DFT results

formula	symmetry	system	functional	remark	result	observed
TiGe2O6	C2	(001) surface, 5.8 Å film	HSEsol	-	computed minimum direct band gap 4.144 eV	-
Ge<sub>5</sub>Si<sub>3</sub>	R3m	boron substituting for silicon (B<sub>Si</sub>) (site 1 of 3), substituted fraction x = 1/12	DFT (r2SCAN)	doubtful: it includes the strain energy of another functional's geometry	ΔE<sub>sub</sub> 1.1 eV	-
CdPbSSe	R3m	(11-20) surface, 4.1 Å film	PET-OMAD-S (machine-learned potential)	-	surface energy σ 0.2 J/m²	-
CuPt-ordered Ga2AsSb	R3m	-	DFT (PBE)	-	DOS near E<sub>F</sub> (about ±0.4 eV) 0.056 states/eV per atom	-
Pb<sub>2</sub>SSe	P3m1	(11-20) surface, 10.1-Å-thick slab	DFT (r2SCAN)	-	ionization energy 4.5 eV	-
NbTe<sub>4</sub>W	Cm	two-dimensional crystal, 2 layers thick	vdW-DF-cx	-	electron work function 5.1 eV	-
As<sub>4</sub>GaIn<sub>3</sub>	Amm2	-	DFT (PBEsol)	-	G<sub>H</sub> 28.63 GPa; Hill-averaged Young's modulus 73.74 GPa; ν<sub>VRH</sub> 0.288; empirical-model Hv 4.323 GPa; longitudinal wave velocity of the polycrystalline aggregate 4.168 km/s; transverse acoustic velocity v<sub>T</sub> in polycrystalline form 2.275 km/s	-
wurtzite AsGa	P6<sub>3</sub>mc	(11-20) surface, 10.1-Å-thick slab	HSE06@PBE	-	conduction band minimum below the vacuum level 3.8 eV	AsGa (F-43m): electron affinity = 4.07 eV (300 K)
Cs<sub>2</sub>Hg<sub>2</sub>SSe<sub>5</sub>Y<sub>2</sub>	Amm2	-	MS2	-	computed band-gap energy 1.9 eV	-
Al<sub>2</sub>As<sub>3</sub>Ga<sub>2</sub>Sb	R3m	(11-20) surface, 10.4-Å-thick slab	DFT (PBE)	-	surface energy σ 0.5 J/m²	-
Cs<sub>4</sub>NiPdSb<sub>4</sub>	C2/m	(010) surface, 15.1-Å-thick slab	DFT (PBEsol)	doubtful: the cells may differ in a second way, such as a distortion that only some of them made, so their differences needn't come from the stated change	conduction band minimum below the vacuum level 2.2 eV	-
alpha-Sn	Fd-3m	-	DFT-LDA	-	ν<sub>VRH</sub> 0.249; longitudinal wave velocity of the polycrystalline aggregate 3.712 km/s; transverse acoustic velocity v<sub>T</sub> in polycrystalline form 2.146 km/s; θ<sub>D</sub> from the mean sound velocity 221.2 K	Debye temperature = 210 K (gray); Sn (I41/amd): Poisson's ratio = 0.36, longitudinal speed of sound = 3320 m/s (298 K, rolled), transverse speed of sound = 1.61 km/s
AlGa<sub>3</sub>In<sub>2</sub>N<sub>6</sub>	P31m	(10-10) surface, 9.9-Å-thick slab	PBE+D3(BJ)	doubtful: it includes the strain energy of another functional's geometry	surface energy σ 1.8 J/m²	-
AlAs<sub>4</sub>GaIn<sub>2</sub>	Pmm2	-	r2SCAN+D4	-	G<sub>H</sub> 36.62 GPa; Hill-averaged Young's modulus 93.13 GPa; ν<sub>VRH</sub> 0.272; empirical-model Hv 5.530 GPa; longitudinal wave velocity of the polycrystalline aggregate 4.763 km/s; transverse acoustic velocity v<sub>T</sub> in polycrystalline form 2.667 km/s	-
alpha-cristobalite O<sub>2</sub>Si	P4<sub>1</sub>2<sub>1</sub>2	(001) surface, 8.9-Å-thick slab	DFT (PBEsol)	doubtful: it includes the strain energy of another functional's geometry	surface energy σ 2.0 J/m²	O2Si (phase not stated): mean surface energy = 0.287 J/m²
Ba3Zr2O7	I4/mmm	neutral H interstitial, 24-atom cell, from the pure elements	MACE-MPA-0 (machine-learned potential)	-	formation energy E<sub>f</sub> 0.5 eV	-